Computed values

crystal; symmetry; system; functional; remark; result; observed
Fe3PtNi4; R-3m; +0.75% biaxial strain in the (0001) plane; GGA-PBEsol; -; strain perpendicular to the (0001) plane -0.418 %; -
In2AlAs2Sb; Imm2; -; r2SCAN+rVV10; -; formation energy -0.32 eV/atom; -
MnPd2Sb; Pm-3m; -; GGA-PBE; -; compression modulus 120 GPa; -
InGaPAs; R3m; -; WC; -; volume 24.5 Å³ per atom; -
Y5Si3Ge; P6_3/mcm; -; GGA-PBE; -; lowest ω_opt(Γ) (< 0 if imaginary) 52.37 1/cm; -
Sn4C9Si3; P3m1; +1.6% biaxial strain in the (0001) plane; r2SCAN+SOC; -; DOS within ~0.4 eV of E_F 0.146 states/eV per atom; -
AlBAs2; R3m; +2.4% uniaxial deformation along [1-100]; PET-MAD-S 1.6 (machine-learned potential); -; volume 18.5 Å³ per atom; -
1T-SnSe2; -; -; rVV10; -; "lattice parameter a 3.935 Å; lattice constant c 6.045 Å; D_calc 5.668 g/cm^3; average nearest-neighbor distance 2.785 Å"; a = 3.811 Å (CdI2 type (C6)), density 6.01 g/cm³ (trigonal)
CdZn2O3; Cm; -; HSE06@PBE; -; calculated energy band gap 1.77 eV; -
PbSb2O6-type SrSb2O6; P-31m; -; HSE06@PBE; -; calculated energy band gap 4.70 eV; band gap 5.0 eV (powder, optical)
Na2SeO4; Fddd; -; GGA-PBE; -; "D_calc 3.060 g/cm^3; average nearest-neighbor distance 1.875 Å; lattice parameter a 6.200 Å; lattice parameter b 10.35 Å; lattice constant c 12.78 Å; average nearest-neighbor distance at the 4-coordinate Se site 1.678 Å"; density 3.213 g/cm³ (orthorhombic), a = 6.099, b = 10.163, c = 12.59 Å (diffraction, on the paper's own axes)
YRh2Si2; I4/mmm; at 6 GPa; GGA-PBEsol; -; lowest ω_opt(Γ) (< 0 if imaginary) 149.2 1/cm; -
Ba2HfPbO6; P4/mmm; -; GGA-PBE; -; lowest ω_opt(Γ) (< 0 if imaginary) 67.53 1/cm; -
Sn3As4; Fd-3m; -; PET-MAD-S 1.6 (machine-learned potential); -; formation energy 0.12 eV/atom; -
LaLuAl2O6; Pmma; (010) biaxial strain, ε_∥ = -3.6%, ε_⊥ = 0; GGA-PBE; doubtful; hole effective mass m_h* harmonically averaged over directions 1.323 mₑ; -
GaAl11; Amm2; under +1.12% shear between [010] and [001]; GGA-PBEsol; -; "average nearest-neighbor distance 2.810 Å; smallest first-neighbour distance of aluminum 2.805 Å; first-shell Al bond distance (max.) 2.872 Å"; -
GaInO3; R3c; +3% equibiaxial strain in (0001); WC; -; volume 11.6 Å³ per atom; unstrained GaInO3 (P63/mmc): volume 11.42 Å³/atom (diffraction)
Zn3Ag3AsP2; P-6; -; GGA-PBEsol; -; DOS within ~0.2 eV of E_F 0.291 states/eV per atom; -
CdZnTe2; P-4m2; -3% equibiaxial strain in (001); GGA-PBE; doubtful; static dielectric constant κ 12.4; -
NbRu2Ir; Fm-3m; -; PW91; -; formation energy 0.14 eV/atom; -
cubic BaZrO3; -; -1.5% equibiaxial strain in (001); RPBE; -; "energy relative to the unstrained structure 7.014 meV/atom; mean biaxial stress (tension positive) -4.864 GPa"; -
SnGe4Si; P3m1; -; GGA-PBEsol; -; volume 24.1 Å³ per atom; -
Sn3Si7; R3m; -1% biaxial strain in the (0001) plane; PET-OMAD-S (machine-learned potential); -; volume 23.6 Å³ per atom; -
Hf2ZrTiO8; P-4m2; -; PET-OMat-S (machine-learned potential); -; volume 11.1 Å³ per atom; -
NaBiO3; R3c; initial space group R3c; GW (G0W0 from PBEsol); -; calculated smallest direct gap 1.241 eV; -
Cs4ZnCl6; Im-3m; under uniaxial strain of +3% in the [001] direction, other dimensions fixed; PET-OMat-S (machine-learned potential); -; "energy relative to the unstrained structure 1.823 meV/atom; σ_uniaxial (tensile > 0) 0.443 GPa"; -
GeSi5N8; Pm; under uniaxial strain of +2% in the [100] direction, other dimensions fixed; HSE06@PBE; -; calculated energy band gap 5.29 eV; -
W3MoGe2Si6; C2/m; -1% equibiaxial strain in (100); r²SCAN; -; "DOS within ~0.4 eV of E_F 0.118 states/eV per atom; energy relative to the unstrained structure 4.718 meV/atom; mean biaxial stress (tension positive) -5.469 GPa"; -
Cd2SSe; P3m1; +3% biaxial strain in the (11-20) plane; GGA-PBEsol; -; "lattice parameter a 4.279 Å; lattice constant c 7.090 Å; D_calc 5.121 g/cm^3; average nearest-neighbor distance 2.581 Å; smallest first-neighbour distance of sulfur 2.560 Å; first-shell S bond distance (max.) 2.588 Å"; -
CaSnO2; R3m; -; r²SCAN; -; volume 16.8 Å³ per atom; -
Ta2AlNi; Pmm2; at 8 GPa; GGA-PBEsol; -; "DOS at the Fermi level 0.823 states/eV per atom; Fermi velocity averaged over the Fermi surface 2.590 10⁵ m/s"; -
V2STe2; P3m1; -; r²SCAN; doubtful: the cells may be in different spin or electronic states, so their differences needn't come from the stated change; "DOS within ~0.4 eV of E_F 0.577 states/eV per atom; largest single-site spin moment (m_max) 1.949 μB"; -